Q: What does r2SCAN+rVV10 give for PbSrBr₂Cl₂ (#115) (remark: doubtful)?
A: The hole eff. mass (directional harmonic avg.) is 1.270 m_0.

Q: What does PBEsol0 give for OsThH₆ (#166) (at p = 2 GPa)?
A: The minimum optical phonon frequency ω_min at the Γ point (imaginary modes negative) is 72.52 cm^-1.

Task: estimate the HSE06+D3(BJ) result for Cr2CP2 (R-3m).
Answer: DOS near E_F (about ±0.2 eV) 0.536 states/eV per atom, VRH shear modulus G 120.1 GPa, isotropic Young's modulus in the Voigt–Reuss–Hill (VRH) scheme 311.6 GPa, ν_VRH 0.297, polycrystalline P-wave velocity 8.463 km s⁻¹ and polycrystalline shear wave velocity 4.549 km s⁻¹

Task: estimate the r2SCAN+D4 result for PoAlGaO₄ (#119).
Answer: minimum optical phonon frequency ω_min at the Γ point (imaginary modes negative) 20.49 cm^-1, ε_∞ (isotropic average) 3.503 and long-wavelength index of refraction (isotropic average) 1.872

Q: What does GGA-PBEsol give for HgBaAsH (#129)?
A: The DOS near E_F (about ±0.2 eV) is 0.136 states/eV per atom, the VRH shear modulus G is 18.45 GPa, the isotropic Young's modulus in the Voigt–Reuss–Hill (VRH) scheme is 48.15 GPa, the C11 is 89.09 GPa, the C12 is 25.28 GPa and the C13 is 33.95 GPa.

Q: What does r2SCAN+rVV10 give for ordered Sn₁.₅Si₁.₅N₄ (#166)?
A: The average volume per atom is 10.6 Å3/atom.

Q: What does MS-PBEl give for Sr₂Ca₂SbBiO (#107)?
A: The average volume per atom is 29.2 Å3/atom.

Task: estimate the OFR2 result for Ti2Co (I4/mmm) (at 8 GPa).
Answer: DOS near E_F (about ±0.2 eV) 0.775 states/eV per atom, average Fermi velocity 3.286 10⁵ m/s, electron spin polarization in an energy window around E_F 1.70 % and largest on-site spin moment 0.649 μB

Task: estimate the PET-OMat-S (machine-learned potential) result for LaCaTeSe (#160).
Answer: minimum optical phonon frequency ω_min at the Γ point (imaginary modes negative) 110.0 cm^-1

Task: estimate the PBEsol+D3(BJ) result for Hg₅MgS₂Te₄ (#156).
Answer: calculated bandgap energy 0.00 eV

Q: What does r2SCAN meta-GGA give for PbAgTeF (#129) (remark: doubtful)?
A: The hole eff. mass (directional harmonic avg.) is 0.695 m_0.

Q: What does TASK give for ordered Cd₀.₄Zn₀.₆S₀.₂Se₀.₈ (#160) (-4.5% biaxial strain in (112̄0), no Poisson relaxation)?
A: The calculated minimum direct band gap is 2.466 eV.

Q: What does HSE06+BSE give for K₂H₂Te (#15)?
A: The binding energy of the lowest Q = 0 exciton is 0.907 eV, the first bright exciton energy E_X is 3.224 eV and the refractive index at 589 nm including excitonic effects is 2.300.

Task: estimate the PET-OMAD-S+D3(BJ) (machine-learned potential) result for HfSSe (#156).
Answer: minimum optical phonon frequency ω_min at the Γ point (imaginary modes negative) 21.29 cm^-1

Task: estimate the rVV10 result for VSe₂ (#160) (at p = 1 GPa).
Answer: total magnetic moment per atom 0.30 Bohr magnetons per atom

Q: What does HSE06 hybrid DFT give for Cu₃Mo (#221) (fixed MoZn₃ cell)?
A: The total magnetic moment per atom is 0.75 Bohr magnetons per atom.

Task: estimate the r2SCAN+rVV10 result for Cs2KRbS2 (P-4m2).
Answer: electron band mass 0.36 m_0

Q: What does r2SCAN meta-GGA give for Al₂MoTi₃C₂ (#156) (remark: without LO-TO splitting)?
A: The highest phonon wavenumber at q = 0 (without LO–TO splitting) is 668 cm^-1.

Task: estimate the GGA-PBEsol result for Ta₂Mg₄O₉ (#176).
Answer: average volume per atom 11.1 Å3/atom
In the lab, Ta2Mg4O9 (P-3c1) shows a volume of 10.82 Å³/atom (diffraction).

Q: What does HSE06 hybrid DFT give for Li2InGaSe4 (I-4) (+3% uniaxial strain along [001], other dimensions held)?
A: The calculated bandgap energy is 2.77 eV.

Task: estimate the MACE-MPA-0 (machine-learned potential) result for HInO₂ (#160).
Answer: average volume per atom 11.6 Å3/atom
Experimentally, HInO2 (Pmn21) has a volume of 9.80 Å³/atom (diffraction).

Q: What does r2SCAN meta-GGA give for PbGeTe4 (I422) (-0.5% biaxial strain in the (001) plane)?
A: The DOS near E_F (about ±0.2 eV) is 0.137 states/eV per atom, the energy relative to the unstrained structure is 0.454 meV/atom and the direction-averaged in-plane stress σ_ip (positive for tension) is -0.451 GPa.

Q: What does optPBE-vdW give for Ti2SiSn (I-4m2) (remark: without LO-TO splitting)?
A: The highest phonon wavenumber at q = 0 (without LO–TO splitting) is 286 cm^-1.

Task: estimate the PET-OMAD-S (machine-learned potential) result for SnScBa₂O₆ (#225) (remark: without LO-TO splitting).
Answer: highest phonon wavenumber at q = 0 (without LO–TO splitting) 701 cm^-1